When HfCuGa2 in P4/mmm is calculated with DFT-PBEsol, the minimum optical phonon frequency ω<sub>min</sub> at the Γ point (imaginary modes negative) is 96.40 cm-1, the basal-plane ρ<sub>e</sub>-ph at room temperature is 16.25 μΩ cm, the phonon contribution to the c-axis resistivity at room temperature is 12.21 μΩ cm, the electron-phonon interaction constant lambda is 0.319 and the 300 K electron mean free path is 10.59 nm.

When Mg2CuInSe4 in I-42m is calculated with DFT-r2SCAN, the volume per atom is 25.4 Å^3/atom.

When magnesium polonide in F-43m, no. 216 is calculated with r2SCAN+rVV10+SOC, the formation energy from the elements is -0.62 eV per atom.

When the silver antimonide Ag<sub>3</sub>Sb<sub>11</sub> in Cm, no. 8 is calculated with AM05, the volume per atom is 33.3 Å^3/atom.

We ran DFT-HSE06 on CdLaZnIn2 in I4mm and found that its volume per atom is 24.5 Å^3/atom.

We ran EAM (force field) on Ti<sub>2</sub>MoCu intermetallic in P4/mmm, no. 123 (remark: doubtful: it relaxed to a cell whose proportions differ from the given one's by over 8%) and found that its minimum optical phonon frequency ω<sub>min</sub> at the Γ point (imaginary modes negative) is 146.6 cm-1.

We ran r2SCAN+rVV10 on Fe<sub>7</sub>Ga intermetallic in I4/mmm, no. 139 ((110) in-plane biaxial strain of +3%, no out-of-plane cell relaxation) and found that its magnetic moment is 2.30 μB/atom.

When CaIrRuSn<sub>2</sub> intermetallic in I-4m2, no. 119 is calculated with DFT-HSE06, the volume per atom is 21.7 Å^3/atom.

We ran MACE-MPA-0 (machine-learned potential) on the yttrium lutetium bismuth oxide YLuBiO<sub>2</sub> in I4mm, no. 107 and found that its minimum optical phonon frequency ω<sub>min</sub> at the Γ point (imaginary modes negative) is 36.51 cm-1.

We ran r2SCAN+SOC on Ir<sub>2</sub>CoAl<sub>3</sub> intermetallic in P4/mmm, no. 123 and found that its near-Fermi-level density of states (DOS, window half-width ≈ 0.2 eV) is 0.176 states/eV per atom, its maximum local spin moment is 0.684 μ_B and its largest orbital moment magnitude on any atom is 0.020 μ_B.

When the lithium copper scandium telluride LiCuSc<sub>2</sub>Te<sub>4</sub> in I-42m, no. 121 is calculated with HSE12, the volume per atom is 32.1 Å^3/atom.

We ran DFT-HSE06 on MgZrCo in Cmcm (at 3 GPa) and found that its near-Fermi-level density of states (DOS, window half-width ≈ 0.2 eV) is 0.456 states/eV per atom.

We ran DFT-PBEsol on PbSnS2 in R-3m and found that its formation energy from the elements is -0.51 eV per atom.

When cubic Laves phase ZrCo<sub>2</sub> (-0.8% uniaxial strain parallel to [001]) is calculated with DFT-HSE06, the near-Fermi-level density of states (DOS, window half-width ≈ 0.2 eV) is 0.871 states/eV per atom.

When ordered Ge<sub>0.2</sub>Si<sub>0.8</sub>C in I-4m2, no. 119 is calculated with DFT-PBEsol, the bulk modulus is 214 GPa.

We ran DFT-PBEsol on wurtzite GaP in P63mc (-0.75% biaxial strain in the (10-10) plane) and found that its volume per atom is 19.9 Å^3/atom. In experiments on unstrained GaP (F-43m), the volume is 20.24 Å³/atom (diffraction).

We ran DFT-HSE06 on Au<sub>2</sub>Zn intermetallic in Cmc2<sub>1</sub>, no. 36 (fixed Au<sub>2</sub>Al cell) and found that its near-Fermi-level density of states (DOS, window half-width ≈ 0.2 eV) is 0.299 states/eV per atom.

When the strontium gold silver germanide SrAu<sub>2</sub>AgGe in Imm2, no. 44 is calculated with DFT-r2SCAN, the near-Fermi-level density of states (DOS, window half-width ≈ 0.2 eV) is 0.418 states/eV per atom, the ħω_p (directional average) is 4.954 eV and the orientation-averaged ρλ product is 15.45 10⁻¹⁶ Ω m².

When ordered CdS<sub>0.2</sub>Se<sub>0.2</sub>Te<sub>0.6</sub> in R3m, no. 160 (+1.6% uniaxial strain parallel to [0001]) is calculated with DD-r2SCANH, the computed min. direct gap is 1.220 eV.

When Ag<sub>2</sub>Cu<sub>2</sub>InSn intermetallic in I4mm, no. 107 is calculated with vdW-DF2, the volume per atom is 21.6 Å^3/atom.

When Sn<sub>3</sub>Se<sub>4</sub>Te<sub>2</sub> in P-3m1, no. 164 (-1.6% uniaxial strain parallel to [11-20]) is calculated with rVV10 (remark: without LO-TO splitting), the ω<sub>max</sub>(Γ) is 211 cm-1.

We ran r2SCAN+rVV10 on the strontium cadmium iodide Sr<sub>2</sub>CdI<sub>6</sub> in C2/m, no. 12 (remark: doubtful) and found that its a is 16.14 Å.

We ran PET-OMAD-S (machine-learned potential) on the tantalum titanium carbide TaTiC<sub>2</sub> in Pmmn, no. 59 (remark: without LO-TO splitting) and found that its ω<sub>max</sub>(Γ) is 674 cm-1.

We ran rev-vdW-DF2 on aluminum monoselenide in R3m, no. 160 and found that its minimum optical phonon frequency ω<sub>min</sub> at the Γ point (imaginary modes negative) is 62.27 cm-1, its direction-averaged lattice contribution to the thermal conductivity at room temperature is 20.88 W/(m·K), its in-plane (⊥ c) lattice thermal conductivity at room temperature is 30.31 W/(m·K), its c-axis lattice thermal conductivity at room temperature is 1.995 W/(m·K) and its average lattice thermal conductivity of the isotopically pure crystal at room temperature is 23.47 W/(m·K).